Computed values

Crystal  Space group  System  Method  Result  expt.
LiC  Immm, no. 71  -  PBE  lattice constant a 3.631 Å; lattice constant b 4.846 Å; lattice constant c 5.385 Å; density 1.328 g/cm³; mean distance to the nearest neighbour 1.732 Å; shortest distance from Li to its first shell of neighbours 2.206 Å  a = 3.656, b = 4.834, c = 5.442 Å (single crystal, powder X-ray diffraction, on the paper's own axes), density = 1.31 g/cm³ (orthorhombic, X-ray)
MoS2  P21/m  -  HSE06  calculated band gap 0.00 eV  -
TaNbO5  P2/m, no. 10  +1.5% biaxial strain in the (001) plane, other dimensions held  PBEsol  calculated smallest direct gap 2.374 eV  -
Fe4N  Pm-3m, no. 221  -  PBEsol  bulk modulus 158 GPa  bulk modulus = 155 GPa (high-pressure X-ray diffraction at room temperature)